r²SCAN predicts that Al2AsSb [P-4m2] (remark: without LO-TO splitting) has an ω_max(Γ) of 366 cm^-1. PBEsol predicts that Sr2SnMnO6 [P-3m1] (remark: not the ground state; without LO-TO splitting) has an ω_max(Γ) of 644 cm^-1. PBE gives ScAlN2 [P3m1] (under 3 GPa) (remark: without LO-TO splitting) an ω_max(Γ) of 669 cm^-1. SevenNet-0 (machine-learned potential) predicts that Hf3ZrO8 [P-4m2] (remark: without LO-TO splitting) has an ω_max(Γ) of 638 cm^-1. PBEsol gives cubic CsSrBr3 (remark: without LO-TO splitting) an ω_max(Γ) of 176 cm^-1. PET-OMat-S (machine-learned potential) predicts that TiCrC2 [R-3m] (-2.4% [0001] uniaxial strain) (remark: without LO-TO splitting) has an ω_max(Γ) of 697 cm^-1. SevenNet-l3i5 (machine-learned potential) gives ScBi2TiO6 [R3] (remark: without LO-TO splitting) an ω_max(Γ) of 557 cm^-1. PET-OMat-S (machine-learned potential) predicts that Cd2BiCl [R3m] (remark: without LO-TO splitting) has an ω_max(Γ) of 144 cm^-1. EAM (force field) gives L12 TaCo3 [Pm-3m] (remark: without LO-TO splitting) an ω_max(Γ) of 285 cm^-1. PET-OMat-S (machine-learned potential) gives ZnHgSeTe [P3m1] (remark: without LO-TO splitting) an ω_max(Γ) of 162 cm^-1. PBE gives AuSn3 [Pm-3m] (remark: without LO-TO splitting) an ω_max(Γ) of 110 cm^-1. CHGNet 0.3.0 (machine-learned potential) predicts that Zn2SeTe [R3m] (-2% [0001] uniaxial strain) (remark: without LO-TO splitting) has an ω_max(Γ) of 168 cm^-1. SevenNet-0 (machine-learned potential) predicts that zinc-blende GaSb [F-43m] (remark: without LO-TO splitting) has an ω_max(Γ) of 182 cm^-1. Experimentally, it has a highest zone-centre phonon of 226 cm⁻¹ (by Raman scattering, on a bulk sample). r²SCAN gives half-Heusler LuNiBi ((001) in-plane biaxial strain of -1.5%) (remark: without LO-TO splitting) an ω_max(Γ) of 187 cm^-1. PBEsol predicts that cubic diamond (C) (remark: without LO-TO splitting) has an ω_max(Γ) of 1307 cm^-1. In the lab, it shows a highest zone-centre phonon of 1332.3 cm⁻¹ (diamond, Raman). r²SCAN predicts that TiS [P63/mmc] ((0001) in-plane biaxial strain of +1.5%) (remark: without LO-TO splitting) has an ω_max(Γ) of 344 cm^-1.